formula & space group & system & method & remark & result & measured \\
\hline
monoclinic Sr$_2$BiTaO$_6$ & P2$_1$/c & - & HSE06 hybrid DFT & - & formation energy from the elements -2.58 eV/atom & - \\
tetragonal LiYF$_4$ & I4$_1$/a & - & r2SCAN meta-GGA & - & surface energy for the energetically favored orientation and termination 0.63 J/m^2 & - \\
orthorhombic NiZn$_2$ & Cmcm & - & r2SCAN meta-GGA & - & magnetic moment per atom 0.00 μB per atom & - \\
tetragonal KIr$_2$Ge$_2$ & I4/mmm & (001) slab & learned potential, on a structure that it relaxed and DFT didn't & - & MLIP adsorption energy of CO at the MLIP-relaxed geometry, without DFT relaxation -0.25 eV & - \\
monoclinic Na$_3$ScIn$_2$S$_6$ & C2/m & - & r2SCAN meta-GGA & - & shear modulus of elasticity 33 GPa; Young's modulus 83 GPa & - \\
orthorhombic Mg$_2$NiO$_4$ & Cmmm & - & r²SCAN+U & - & formation energy from the elements -2.12 eV/atom & - \\
wurtzite InN & P63mc & (20-21) surface & r²SCAN+rVV10 & - & E$_{surf}$ 1.92 J/m^2 & - \\
monoclinic La$_2$AlVO$_6$ & C2/m & - & HSE06 hybrid DFT & - & calculated band gap E$_g$ 2.79 eV & - \\
monoclinic Na$_2$ScInS$_4$ & P2/m & - & r2SCAN meta-GGA & - & bulk modulus B$_0$ 55 GPa & - \\
trigonal Sc$_5$As$_3$Se$_2$ & P$\bar{3}$m1 & - & r2SCAN meta-GGA & - & magnetic moment per atom 0.00 μB per atom & - \\
hexagonal KLuO$_2$ & P6$_3$/mmc & - & r²SCAN+rVV10 & - & magnetic moment per atom 0.00 μB per atom & - \\
β-GaS & P63/mmc & - & optB86b-vdW & - & formation energy from the elements -0.68 eV/atom & formation enthalpy -210 kJ/mol (298 K, thermochemical tables) \\
trigonal NiPa$_2$O$_6$ & P321 & - & r²SCAN+U & the magnetic order is undecided & largest atom-resolved magnetic moment 1.70 μ_B; magnetization 0.06 T; FM stabilisation energy against the most favourable competing order 0.0 meV per magnetic atom & - \\
orthorhombic Mn$_5$Rh$_4$Au$_4$Sn & Cmmm & - & r2SCAN meta-GGA & - & magnetic moment per atom 0.00 μB per atom & - \\
KAlTe2 & C2/c & - & HSE06 hybrid DFT & - & calculated band gap E$_g$ 2.84 eV & - \\
monoclinic CuNi$_3$O$_7$ & Cm & - & HSE06 hybrid DFT & - & formation energy from the elements -0.51 eV/atom & - \\